Calculations on La$_3$TaSe$_7$ (No. 63) with DFT-PBEsol yield a hole mass (harmonic mean over directions) of 0.227 m_e. Calculations on CaZrSeO6 (P312) (-0.8% biaxial strain in the (11-20) plane) with DFT-PBEsol (remark: doubtful) yield a hole mass (harmonic mean over directions) of 6.518 m_e. With WC, we obtain for Ag2CuNTe4 (P-421m) a calculated band gap of 0.00 eV. Calculations on HfNiGa$_2$ (No. 63) with DFT-HSE06 yield a volume of 15.1 Å³ per atom. Experimentally, HfNiGa2 (I4mm) has a volume of 15.16 Å³/atom (diffraction). With DFT (LDA), we obtain for CaMnIrGe$_2$ (No. 119) a volume of 16.7 Å³ per atom. With OFR2, we obtain for PbHgTe$_2$ (No. 12) (R$\bar{3}$m ordering) (remark: doubtful: it includes the strain energy of another functional's geometry) an energy relative to the C2/m order of 2.472 meV/atom. Calculations on COS (R3m) with r2SCAN+D3(BJ)-ATM yield a volume of 21.0 Å³ per atom. With PBEsol+D3, we obtain for Sr$_4$Bi$_2$S (No. 139) a calculated smallest direct gap of 0.326 eV. With DFT-r2SCAN, we obtain for MgAgInSe$_2$S (No. 1) a volume of 26.2 Å³ per atom. Calculations on SrMnNiGa$_2$ (No. 5) with PET-OMat-S (machine-learned potential) (remark: without LO-TO splitting) yield a highest zone-center phonon frequency of 250 cm⁻¹. Calculations on Cu2Ga2S3Te (C2) with MACE-MPA-0 (machine-learned potential) yield a lowest optical phonon at the zone centre (negative if imaginary) of 68.25 cm⁻¹. With DFT-r2SCAN, we obtain for WPd$_2$Pt (No. 139) (ε$_{biax}$ = +4.5% in the (001) plane, all other strains zero) a mean distance to the nearest neighbour of 2.837 Å, a shortest distance from Pt to its first shell of neighbours of 2.837 Å and a longest distance from Pt to its first shell of neighbours of 2.858 Å. With HSE06+D3, we obtain for C$_{10}$H$_6$Cl$_2$N$_4$ (No. 2) a volume of 11.9 Å³ per atom. Calculations on SrMnSO$_6$ (No. 149) with SevenNet-l3i5 (machine-learned potential) yield a bulk modulus of 100 GPa. With WC, we obtain for MoGa (No. 221) (remark: doubtful: it includes the strain energy of another functional's geometry) a formation energy of 0.15 eV per atom. Calculations on Ti$_2$Ag$_3$ (No. 129) with DFT-PBEsol yield a volume of 16.4 Å³ per atom.